Computed values

| compound | space group | case | method | remark | result | lab value |
|---|---|---|---|---|---|---|
| trigonal ordered TaS0.5Se1.5 | P3m1 | - | DFT-HSE06 | - | calculated band gap 0.00 eV | - |
| BiSb3S6 | - | two-dimensional crystal | DFT-PBEsol | doubtful: the cells may differ in a second way, such as a distortion that only some of them made, so their differences needn't come from the stated change | valence band maximum below the vacuum level 5.46 eV | - |
| low quartz (silica) | - | external pressure of 10 GPa | PET-MAD-S 1.6 (machine-learned potential) | - | minimum optical phonon frequency ω_min at the Γ point (imaginary modes negative) 153.5 1/cm | - |
| orthorhombic CuZnSe2 (copper zinc selenide) | Pmc21 | - | SevenNet-l3i5 (machine-learned potential) | - | volume 22.1 Å³/atom | - |
| orthorhombic TaPtSi2 (tantalum platinum silicide) | Pmn21 | - | DFT-PBEsol | - | density ρ 11.53 g cm⁻³; average nearest-neighbour interatomic distance 2.533 angstrom; lattice parameter a 3.498 angstrom; b 5.618 angstrom; lattice parameter c 6.336 angstrom; mean distance between the tantalum site and the 10 closest atoms 2.729 angstrom | - |
| orthorhombic Rb2AuCuO4 (rubidium gold copper oxide) | Amm2 | - | DFT-PBEsol | - | density ρ 5.013 g cm⁻³; average nearest-neighbour interatomic distance 2.087 angstrom; lattice parameter c 11.85 angstrom; mean first-shell distance ⟨R⟩ for the Rb site 3.021 angstrom | - |
| BiYO2Te | I4mm | - | SevenNet-l3i5 (machine-learned potential) | - | bulk modulus K 64 GPa | - |
| monoclinic intermetallic MnFe4Co3 | Pm | uniaxial strain ε = -0.5% along [001] | MEAM (force field) | - | volume 11.6 Å³/atom | - |
| orthorhombic ordered Mg0.5Zn0.5O | Pmn21 | -1% (001) biaxial strain | DFT-PBE | - | volume 12.2 Å³/atom | - |
| monoclinic ordered Sn0.25Ge0.75S | Pm | uniaxial strain ε = +0.5% along [100] | PET-OMAD-S (machine-learned potential) | - | volume 20.8 Å³/atom | - |
| rhombohedral RbYS2 (rubidium yttrium sulfide) | R-3m | - | RPBE | - | calculated band gap 2.52 eV | RbYS2 (R-3m): band gap 4.04 eV (doped, band edge in photoluminescence excitation) |
| cubic Hf3NbC4 (hafnium niobium carbide) | Pm-3m | external pressure of 8 GPa | DFT-PBEsol | - | volume 11.6 Å³/atom | - |
| orthorhombic ordered GaP0.6As0.4 | Imm2 | - | PET-OMAD-S+D3(BJ) (machine-learned potential) | - | elastic-constant Debye temperature TD 361.0 K | - |
| NaN3 | C2/m | - | HSE06@PBE | - | calculated band gap 5.18 eV | - |
| orthorhombic NbW2MoSe8 (niobium tungsten molybdenum selenide) | Imm2 | - | DFT-r2SCAN | doubtful | density of states N(E) averaged over approximately EF ± 0.4 eV 0.267 states/eV per atom | - |
| gallium telluride (GaTe) | - | two-dimensional crystal, at the lattice parameters of GaSe | DFT-HSE06 | - | CBM depth below vacuum 3.27 eV | - |
| hexagonal WSbBr | P-6m2 | - | MACE-MPA-0 (machine-learned potential) | doubtful: it includes the strain energy of another functional's geometry | E_form 0.29 eV atom⁻¹ | - |
| ZrSiC2 | R3m | - | PET-MAD-S 1.6 (machine-learned potential) | - | E_form -0.05 eV atom⁻¹ | - |
| monoclinic Pb2Bi2O5 (lead bismuth oxide) | P21/c | - | SCAN | - | calculated band gap 2.38 eV | - |
| KCuZrS3 | Cmcm | - | DFT-PBE | doubtful | effective mass of electrons 0.76 m₀ | - |
| InS | P-6m2 | on the lattice of InSe | DFT (LDA) | - | calculated smallest direct gap 0.223 eV | unstrained InS (orthorhombic, Pnnm): smallest direct gap 2.58 eV (single crystal, 10 K, optical absorption) |
| monoclinic TlAu3S2 (thallium gold sulfide) | C2/m | - | DFT-r2SCAN | - | mean distance between the thallium site and the 9 closest atoms 3.418 angstrom | - |
| B3 magnesium oxide | - | - | DFT-HSE06 | - | calculated band gap 5.22 eV | MgO (NaCl type, Fm-3m): band gap 8.0 eV |
| trigonal ordered MgS0.25Se0.25Te0.5 | P3m1 | - | DFT-PBE | - | effective mass of electrons 0.21 m₀ | - |